* Al1 Y3 Zn2 (space group P-3m1): r2SCAN meta-GGA enthalpy of formation -0.41 eV per atom
* Zn5TeSe4 (space group R3m): r²SCAN shifted to the HSE06 gap calculated absorption onset energy minus bandgap 0.76 eV, photon energy hν at the 10 per micron onset of direct absorption 3.55 eV, α at 589 nm (direct transitions only) 0.52 per μm, ideal solar cell efficiency for a 0.5 μm thick absorber with direct absorption only 17.4 %
* LaRh2SnGe (space group P4/nmm): r2SCAN meta-GGA main component Vzz of the EFG tensor at La 6.66 ×10²¹ V/m², asymmetry parameter of the electric field gradient at La 0.00, magnitude of the La quadrupole coupling constant 33.2 MHz, highest-frequency La NQR line 7.11 MHz, main component Vzz of the EFG tensor at Sn -12.2 ×10²¹ V/m², asymmetry parameter of the electric field gradient at Sn 0.00
* C17H18N2S2 (space group P-1): r²SCAN with spin–orbit coupling hole-band spin splitting 0.00 meV, VB spin-splitting coefficient α 0.00 eV Å, CB spin splitting 0.00 meV, coefficient α of the linear-in-k spin splitting in the conduction band 0.00 eV Å
* NaSCN·2H2O (space group C2/c): r²SCAN+rVV10 E(VB) − E(VB−1) 0.04 eV
* Ag4 Ca1 Mg2 Zn1 (space group R-3m): r2SCAN meta-GGA spectral width of the hyperbolic regime 0.00 eV, ⟨ε2^inter⟩ (800–2500 nm) 35
* LiIrCdH6 (space group F-43m): r2SCAN meta-GGA calculated Eg^dir 4.29 eV, calculated fundamental gap including spin–orbit effects 3.77 eV
* Cl4 Cs1 Li1 Mn1 (space group P2_1/m): r²SCAN+U+rVV10 net magnetization 0.00 μB/atom
* Cu1 Ga4 La2 Ni3 (space group P-4m2): r2SCAN meta-GGA (remark: elastically unstable) second-order elastic constant C11 166 GPa, second-order elastic constant C12 55.5 GPa, second-order elastic constant C13 90.2 GPa, second-order elastic constant C33 131 GPa, second-order elastic constant C44 13.2 GPa, second-order elastic constant C66 -0.9 GPa
* LaAg3Al2 (space group P6/mmm): r2SCAN meta-GGA real part ε1 of the complex permittivity for 633 nm light -6.2, imaginary permittivity ε″ at 633 nm 18
* Ba1 Fe1 P2 Ru1 (space group I-4m2): r2SCAN meta-GGA Bader volume averaged over Ba sites 25.6 Å^3, Bader volume averaged over Fe sites 11.7 Å^3, Bader volume averaged over Ru sites 17.3 Å^3, Bader volume averaged over P sites 21.1 Å^3
* Ag1 As4 La2 Pt3 (space group P-4m2): r2SCAN meta-GGA calculated fundamental gap including spin–orbit effects 0.00 eV
* C10H13Cl3CoN4 (space group Cc): r²SCAN+rVV10 enthalpy of formation -0.26 eV per atom
* Au2 Dy1 Si2 (space group I4/mmm): r2SCAN meta-GGA (remark: 4f levels left out) calculated fundamental gap including spin–orbit effects 0.00 eV
* C12H8N2O4S (space group C2/c): r²SCAN+rVV10 mean atomic volume 10.2 A^3/atom
* ZrTi2Au (space group P42/mmc): r2SCAN meta-GGA 4d-projected local density of states at the Fermi level per eV per zirconium atom 0.70, 3d-projected local density of states at the Fermi level per eV per titanium atom 1.06, 5d-projected local density of states at the Fermi level per eV per gold atom 0.096
* Cs1 I6 Nb1 Rb1 (space group C2): r²SCAN+rVV10 m*h,b 3.2 m_0, effective mass of holes normal to the (100) plane 6.4 m_0
* BaZnInBi2 (space group C2/m): r²SCAN+rVV10 electronic density of states N(EF) with SO coupling 0.28 per eV per atom
* Ga2 In2 Zn1 (space group P4/mbm): r2SCAN meta-GGA mean atomic volume 21.4 A^3/atom
* Br2 Cs1 H1 (space group I4/mcm): r²SCAN+rVV10 mean atomic volume 33.4 A^3/atom
* ordered Sr0.5Ca0.5RuO4 (space group P-3m1): r2SCAN meta-GGA maximum spin moment within an atomic sphere 0.78 μ_B
* ZrNb2Si (space group Cmcm): r2SCAN meta-GGA reflectance (λ = 450 nm) 47 %, reflectance (λ = 550 nm) 55 %, reflectance (λ = 633 nm) 55 %, reflectance (λ = 650 nm) 55 %
* C18H18Bi2Br6S4 (space group P-1): r²SCAN shifted to the HSE06 gap with spin–orbit coupling calculated absorption onset energy minus bandgap 0.04 eV, photon energy hν at the 10 per micron onset of direct absorption 2.85 eV, α at 589 nm (direct transitions only) 0.00 per μm, ideal solar cell efficiency for a 0.5 μm thick absorber with direct absorption only 14.1 %
* Ta3Pt (space group Pm-3n): r2SCAN meta-GGA shear modulus μ 109 GPa, modulus of elasticity in tension 284 GPa, Poisson's ratio 0.30, density 17.8 g/cm3, K 240 GPa, AU 0.66
* B3 In1 O6 (space group C2): r2SCAN meta-GGA mean atomic volume 12.0 A^3/atom
* Ni1 P2 Sr1 (space group Cmcm): r2SCAN meta-GGA nickel 3d occupation number per atom 8.9, occupied Ni 3d band center relative to the Fermi level -2.33 eV, phosphorus 3p occupation number per atom 3.9, occupied P 3p band center relative to the Fermi level -3.76 eV
* rutile-type ZnF2: r2SCAN meta-GGA second-order elastic constant C11 133 GPa, second-order elastic constant C12 105 GPa, second-order elastic constant C13 97.7 GPa, second-order elastic constant C33 206 GPa, second-order elastic constant C44 37.9 GPa, second-order elastic constant C66 85.9 GPa [experiment: C11 125.5 GPa, C12 91.8 GPa, C13 83 GPa, C33 192.2 GPa, C44 39.5 GPa, C66 80.7 GPa]
* Cu5 Sc1 Y4 (space group P4/mmm): r2SCAN meta-GGA C_abs/V of a small sphere in water (400–700 nm) 30 μm²/μm³, C_abs/V of a small sphere in water (700–1350 nm) 6.5 μm²/μm³
* Bi2 Pd1 Pt1 (space group P-3m1): r2SCAN meta-GGA real part ε1 of the complex permittivity for 633 nm light -14, imaginary permittivity ε″ at 633 nm 17
* Pt9 Y2 Zn1 (space group P4/mmm): r2SCAN meta-GGA Bader volume averaged over Y sites 12.1 Å^3, Bader volume averaged over Pt sites 18.1 Å^3, Bader volume averaged over Zn sites 10.0 Å^3
* Ga6 Y1 Zr1 (space group P4/mmm): r2SCAN meta-GGA C_abs/V of a small sphere in water (400–700 nm) 11 μm²/μm³, C_abs/V of a small sphere in water (700–1350 nm) 4.7 μm²/μm³
* Mg2CdZn2Te5 (space group I-4m2): r²SCAN+rVV10 ab-plane hole mass 0.58 m_0, c-axis hole mass mh,c 1.7 m_0